[HSE06] CaGeTe2 (space group #166) (remark: without LO-TO splitting): ω_max(Γ) = 196 1/cm
[r2SCAN] Ca3GaN3 (space group #176) (remark: without LO-TO splitting): ω_max(Γ) = 632 1/cm
[r2SCAN+rVV10] Cu2ZnSiSe2S2 (space group #5) (remark: without LO-TO splitting): ω_max(Γ) = 485 1/cm
[HSE06] Ba3Y4O9 (space group #146) (remark: without LO-TO splitting): ω_max(Γ) = 657 1/cm
[r2SCAN+U] Ba6Mo3O14 (space group P3) (remark: without LO-TO splitting): ω_max(Γ) = 904 1/cm
[HSEsol] CsErTe2 (space group P63/mmc) (remark: without LO-TO splitting): ω_max(Γ) = 161 1/cm
[r2SCAN0] Zn2HfO4 (space group #12) (remark: without LO-TO splitting): ω_max(Γ) = 762 1/cm
[r2SCAN+U] HfMoO4 (space group #65) (remark: without LO-TO splitting): ω_max(Γ) = 792 1/cm
[HSEsol] KAg2AsO4 (space group #121) (remark: without LO-TO splitting): ω_max(Γ) = 814 1/cm
[r2SCAN] MgSiO3 (magnesium metasilicate) (space group #2) (remark: without LO-TO splitting): ω_max(Γ) = 1129 1/cm; vs experiment: MgSiO3 (R-3): highest zone-centre phonon 802 cm⁻¹ (powder, 293 K, Raman spectroscopy)
[r2SCANh] VSbO5 (space group #9) (remark: without LO-TO splitting): ω_max(Γ) = 1104 1/cm
[r2SCAN] Cu2ZnGeTeS3 (space group #8) (remark: without LO-TO splitting): ω_max(Γ) = 351 1/cm
[r2SCAN0] Sr3Sc4O9 (space group #146) (remark: without LO-TO splitting): ω_max(Γ) = 758 1/cm
[r2SCAN0] K3Lu(PO4)2 (space group P-3) (remark: without LO-TO splitting): ω_max(Γ) = 1190 1/cm
[r2SCANh] Ba3Lu2O6 (space group #139) (remark: without LO-TO splitting): ω_max(Γ) = 585 1/cm
[HSE06] ScGaO3 (space group C2/m) (remark: without LO-TO splitting): ω_max(Γ) = 749 1/cm
[HSE06] orthorhombic silver aluminum oxide (remark: without LO-TO splitting): ω_max(Γ) = 866 1/cm; vs experiment: AgAlO2 (3-layer polytype, R-3m): highest zone-centre phonon 711 cm⁻¹ (powder, Raman)
[r2SCAN] Ga2Si2O7 (space group #14) (remark: without LO-TO splitting): ω_max(Γ) = 1196 1/cm
[HSEsol] Zn2SiTe4 (space group #121) (remark: without LO-TO splitting): ω_max(Γ) = 376 1/cm
[r2SCAN] MgMoN2 (space group #194) (remark: without LO-TO splitting): ω_max(Γ) = 794 1/cm
[r2SCAN] CaMgO2 (calcium magnesium dioxide) (space group #166) (remark: without LO-TO splitting): ω_max(Γ) = 529 1/cm
[r2SCANh] Ag3Cu3P2S8 (space group #1) (remark: without LO-TO splitting): ω_max(Γ) = 534 1/cm
[r2SCAN] cubic PMW (remark: without LO-TO splitting): ω_max(Γ) = 849 1/cm
[HSE06] calcite-type ferric borate (remark: without LO-TO splitting): ω_max(Γ) = 1248 1/cm
[r2SCAN+U] orthorhombic gallium iron oxide (remark: without LO-TO splitting): ω_max(Γ) = 749 1/cm
[r2SCAN+U+rVV10] Ga2Mo3O12 (gallium(III) molybdate) (space group #60) (remark: without LO-TO splitting): ω_max(Γ) = 1030 1/cm
[r2SCANh] Ba2CdTeO6 (space group R-3) (remark: without LO-TO splitting): ω_max(Γ) = 751 1/cm; vs experiment: Ba2CdTeO6 (Fm-3m): highest zone-centre phonon 745 cm⁻¹ (powder, Raman)
[HSE06] BaSnO2 (space group #14) (remark: without LO-TO splitting): ω_max(Γ) = 631 1/cm
[r2SCAN] NaO3 (sodium ozonide) (space group #44) (remark: without LO-TO splitting): ω_max(Γ) = 1101 1/cm
[HSE06] ZrOTe (space group P4/nmm) (remark: without LO-TO splitting): ω_max(Γ) = 555 1/cm
[r2SCAN0] ScAlO3 perovskite (space group Pnma) (remark: without LO-TO splitting): ω_max(Γ) = 754 1/cm
[r2SCANh] La4Ga6O15 (space group #46) (remark: without LO-TO splitting): ω_max(Γ) = 770 1/cm